Task: estimate the DFT (r2SCAN) result for KEuP4O12 [P2_1].
Answer: volume 13.5 Å³ per atom
As measured, KEuP4O12 (P21/c) has a volume of 13.45 Å³/atom (296 K, diffraction).

Task: estimate the r2SCAN+U result for TlCaVF6 [Imma].
Answer: volume 15.6 Å³ per atom